rock salt calcium selenide
functional: SCAN
volume: 26.0 Å³/atom

zirconium(IV) chloride (ZrCl₄) (P2/c, #13), at 3 GPa
functional: r2SCAN+D3(BJ)
volume: 23.8 Å³/atom
lab value: ZrCl4 (P2/c) at ambient pressure: volume 27.82 Å³/atom (diffraction)

Sc₃Ga₃WO₁₂ (R3, #146)
functional: GGA-PBE
volume: 11.2 Å³/atom

La2Ru3Fe3Si4 (P2/m)
functional: GGA-PBEsol
volume: 15.3 Å³/atom

Zr₂GeSiO₈ (P3, #143), -1.5% [11-20] uniaxial strain
functional: GGA-PBEsol
volume: 23.8 Å³/atom

TaNbN₂ (Pm, #6), (001) biaxial strain, ε = -2%
functional: PET-OMAD-S (machine-learned potential)
volume: 10.4 Å³/atom

InAu₂N (P4/mmm, #123)
functional: RPBE
volume: 24.7 Å³/atom

CuIn₄GaS₈ (F-43m, #216), (111) biaxial strain, ε = -1%
functional: DFT-LDA
volume: 20.2 Å³/atom

MgAl2O4 (Imma), +1.2% biaxial strain in the (010) plane
functional: PET-OMat-S (machine-learned potential)
volume: 9.7 Å³/atom
lab value: unstrained MgAl2O4 (Fd-3m): volume 9.45 Å³/atom (diffraction)

Ge₇Si₃ (R3m, #160), +3% [0001] uniaxial strain
functional: PET-OMat-S (machine-learned potential)
volume: 23.2 Å³/atom

Cd₆SSe₃Te₂ (P3m1, #156)
functional: DFT-LDA
volume: 28.9 Å³/atom

Cs₃FBr₂ (P-6m2, #187)
functional: r2SCAN meta-GGA
volume: 40.7 Å³/atom

half-Heusler TiCoAs, at 2.5 GPa
functional: r2SCAN+rVV10
volume: 14.1 Å³/atom

YAl3O6 (R3), -1.2% uniaxial strain along [0001]
functional: DFT-LDA
volume: 9.3 Å³/atom

Sn₃GeO₈ (Immm, #71), (100) biaxial strain, ε = +1.5%
functional: r2SCAN meta-GGA
volume: 11.7 Å³/atom

Ni₂MnGa (Fm-3m, #225)
functional: GGA-PBEsol
volume: 11.7 Å³/atom

HfNbSi (Pnma, #62)
functional: MACE-MPA-0 (machine-learned potential)
volume: 17.6 Å³/atom

HfZr₅N₆ (C2/m, #12)
functional: PET-MAD-S 1.6 (machine-learned potential)
volume: 12.1 Å³/atom

Hf₂ZrNbO₈ (P-4m2, #115)
functional: MACE-MPA-0 (machine-learned potential)
volume: 11.3 Å³/atom

Zn3InGaO6 (R3m), at 12 GPa
functional: WC
volume: 11.2 Å³/atom

Al2PAs (R3m), +2.4% biaxial strain in the (0001) plane
functional: GGA-PBEsol
volume: 22.4 Å³/atom

Cd₄TeSeS₂ (Cm, #8)
functional: GGA-PBEsol
volume: 27.9 Å³/atom

Al₂SeS (P-6m2, #187)
functional: r2SCAN+rVV10
volume: 23.4 Å³/atom

antifluorite potassium hexachlororhenate(IV) (Fm-3m, #225)
functional: GGA-PBEsol
volume: 25.7 Å³/atom
lab value: volume 26.64 Å³/atom (diffraction)